Crystal; Space group; measured; Method; Volume [Å³ per atom]
δ-Al3Pd2; -; -; r2SCAN; 15.9
Cd5O6Zn; C2/m; -; r2SCAN; 12.5
FO3STl; Pnma; -; HSE06; 17.6
MgZr5N6; C2/m; -; PBEsol; 11.6
Heusler Ni2ZrIn; Fm-3m; -; r2SCAN+rVV10; 15.2
CMn4; Pm-3m; -; r2SCAN; 12.8
AlRh4Zn3; I4/mmm; -; r2SCAN; 13.2
Ta3W2; I4/mmm; -; r2SCAN+rVV10; 16.9
Se4Tl3V; I-43m; -; r2SCAN+rVV10; 28.9
Ba4CeO6; R-3c; -; r2SCAN+rVV10; 19.0
ordered Hg0.2Cd0.8S; R3m; -; HSE06; 25.6
BaZr(BO3)2; R-3; BaZr(BO3)2 (R3c): volume 13.07 Å³/atom (diffraction); HSE06; 13.2